DFT results

When the (100) surface of CuV2O6 [P-1] (6.9 Å film) is calculated with PBEsol, the ionization energy is 6.7 eV.

We ran r2SCAN on a (112̄0)-oriented Ga₂PAs surface [R3m] (9.7 Å slab) and found that its ionization energy is 5.3 eV.

We ran LDA on an atomically thin sheet of antimony(III) selenide [Pnma] (number of layers: 1) and found that its ionization energy is 5.2 eV. Experimentally, Sb2Se3 (orthorhombic, Pbnm setting, Pnma) has an ionisation energy of 5.13 eV ((100) face, XPS valence band edge and secondary electron cut-off).

When a (1 0 0)-oriented tetragonal zirconium oxide surface (7.2 Å slab) is calculated with PBE, the ionization energy is 5.9 eV.

We ran SCAN on the (110) surface of chalcopyrite CdGeAs2 [I-42d] (8.6 Å film) and found that its ionization energy is 5.2 eV.

When a (112̄0)-oriented GdRbS₂ surface [R3̄m] (6.1 Å slab) is calculated with PBEsol, the ionization energy is 4.0 eV.

We ran LDA on a (112̄0)-oriented BiNaTe₂ surface [R3m] (5.2 Å slab) and found that its ionization energy is 5.5 eV.

When the (100) surface of GaAl4As5 [I-4] (13.5 Å film) is calculated with PBE, the ionization energy is 4.9 eV.

When a (112̄0)-oriented AuYGe surface [P6₃mc] (9.0 Å slab) is calculated with PBE, the ionization energy is 4.0 eV.

When an atomically thin sheet of rhombohedral molybdenum(IV) sulfide (N = 5 layers) is calculated with HSE06@PBE (remark: doubtful), the ionization energy is 5.5 eV. As measured, MoS2 (2H monolayer, P63/mmc) has an ionisation energy of 6.02 eV (monolayer, UPS).

When a (1 0 0)-oriented AlSc₂N₃ surface [C2/m] (9.2 Å slab) is calculated with LDA, the ionization energy is 4.3 eV.

We ran LAK on a (1 0 1)-oriented Na₄SSe surface [P4/mmm] (15.3 Å slab) and found that its ionization energy is 4.3 eV.

When the (11-20) surface of Zn2STe [R3m] (4.0 Å film) is calculated with PBEsol, the ionization energy is 5.7 eV.

When the (110) surface of PbSnO2 [Imma] (7.9 Å film) is calculated with PBE, the ionization energy is 4.6 eV.

When the (11-20) surface of MgCdTe2 [P3m1] (4.6 Å film) is calculated with PBE0@PBE, the ionization energy is 6.7 eV.

We ran r2SCAN on a (101̄0)-oriented 4H-carborundum surface (8.0 Å slab, dangling bonds saturated with H) and found that its ionization energy is 5.2 eV.

We ran PBEsol on an atomically thin sheet of Pt₃SeS₅ (remark: doubtful) and found that its ionization energy is 6.3 eV.

When a neutral vacancy on the S sublattice (VS) in a sheet of tin(IV) sulfide (calculated in a cell of 36 atoms) is calculated with r2SCAN, the ionization energy is 6.0 eV.

When a (112̄0)-oriented TiRbPBr₂ surface [P6̄m2] (6.3 Å slab) is calculated with PBEsol, the ionization energy is 4.6 eV.

When an atomically thin sheet of GaTlSeTe [R3m] (N = 2 layers) is calculated with PBE+D3(BJ) (remark: doubtful), the ionization energy is 5.9 eV.

When an atomically thin sheet of In₃Se₂S [Cm] (N = 2 layers) is calculated with PBE+D3(BJ), the ionization energy is 5.8 eV.

We ran PBE on an atomically thin sheet of PbSnSe₂ (remark: doubtful) and found that its ionization energy is 4.1 eV.

We ran AM05 on a (112̄0)-oriented HgCdTe₂ surface [P3m1] (4.6 Å slab) and found that its ionization energy is 5.3 eV.

We ran PBEsol on a (1 1 0)-oriented beta-mercuric sulfide surface [F4̄3m] (16.7 Å slab) and found that its ionization energy is 5.5 eV. As measured, HgS (phase not stated) has an ionisation energy of 5.9 eV (photoelectric threshold).